Ti3Sc2Ge3 (space group P6_3/mcm, #193), (10-12) surface plane by r²SCAN -> work function Φ 3.77 eV
OsRe3HfY (space group P6_3mc, #186), (10-12) surface plane by r²SCAN -> surface energy 2.67 J m⁻²
Al7GaLa7TlO24 (space group R3, #146), (01-12) surface plane by r²SCAN -> surface energy 1.40 J m⁻²
A15 Nb3Ge, (1 0 0) surface plane by r²SCAN -> work function Φ 3.75 eV
GdSn22NbO48 (space group Cmm2) by r²SCAN (remark: the magnetic order is undecided) -> net magnetization 0.10 μB/atom
IrRhFeGe (space group I-4m2, #119), (1 1 2) surface plane by r²SCAN -> work function Φ 4.80 eV
RuMgSr2Si2 (space group P4/nmm, #129), elements: metals by PBEsol -> lowest E_f (antisite pair) 2.03 eV
thortveitite-type In2Ge2O7 (space group C2/m, #12) by HSE06 -> calculated direct band gap 3.90 eV, calculated band gap including spin-orbit coupling 3.87 eV; vs expt.: band gap = 4.43 eV
B19 WIr (space group Pmma), slab: large by r²SCAN -> ΔE_ads(H2O) at the r²SCAN level -0.47 eV, ΔE_ads(NH3) at the r²SCAN level -0.92 eV, E_ads(H2O) − E_ads(NH3) (r2SCAN) 0.45 eV
Nd2GeO4 (space group C2/m, #12) by r²SCAN -> crystallographic density D_x 6.14 g/cm3, E_hull (compound itself excluded from the hull) 74 meV atom⁻¹
Mg3CdO2F6 (space group R-3, #148) by r2SCAN+rVV10 -> stabilisation energy of the self-trapped hole relative to the delocalised hole 2.27 eV, depth of the in-gap state of the self-trapped hole 4.26 eV
Mo4AlCu2Cs3O16 (space group I-42d, #122) by r2SCAN+U -> mean atomic volume 17.6 Å3/atom
Ca7Ag24ZnF48 (space group Cmm2) by r²SCAN -> calculated band gap 0.34 eV
Y3Cu4Si4 (space group Pmmn) by r²SCAN -> crystallographic density D_x 5.55 g/cm3, cohesive energy E_c 4.86 eV atom⁻¹, total DOS at the Fermi energy 0.324 per eV per atom
Ge2WN4 (space group P6_3/mmc, #194) by HSE06 -> calculated band gap 1.47 eV
Ti2HfO6 (space group Fddd, #70), compare: mixture by RPBE against the same mixture relaxed again -> RPBE reaction energy for formation from the competing phases -20 meV atom⁻¹
WSe2 (space group P6_3/mmc, #194), (0001) surface plane by r2SCAN+rVV10 -> VBM depth below vacuum 5.22 eV; vs expt.: ionisation energy = 5.3 eV ((0001) face, photoemission)
Zn10Nb4Sr3 (space group P-6m2, #187) by r2SCAN+rVV10 -> incompressibility 56 GPa
AlLiO2 (space group I-42d, #122) by r²SCAN -> E_form -2.94 eV atom⁻¹; vs expt.: AlLiO2 (P41212): formation enthalpy = -1190 kJ/mol (298 K, Kubaschewski's thermochemical tables)
Al3Au2AgO6 (space group C2/m, #12) by r²SCAN -> E_form -2.13 eV atom⁻¹
BeNi2Co3Ge3 (space group P6_3/mcm, #193) by r²SCAN -> crystallographic density D_x 8.62 g/cm3, E_hull (compound itself excluded from the hull) 139 meV atom⁻¹, cohesive energy E_c 4.39 eV atom⁻¹, total DOS at the Fermi energy 0.39 per eV per atom
Ba2As7Br (space group P2_1/m, #11) by r²SCAN -> crystallographic density D_x 4.93 g/cm3, E_hull (compound itself excluded from the hull) 7 meV atom⁻¹, cohesive energy E_c 3.41 eV atom⁻¹
GeSeO6Te (space group P2_13, #198) by HSE06 -> calculated band gap 5.42 eV
K2CdGeSe4 (space group I-42m) by r2SCAN+rVV10 -> mean atomic volume 26.9 Å3/atom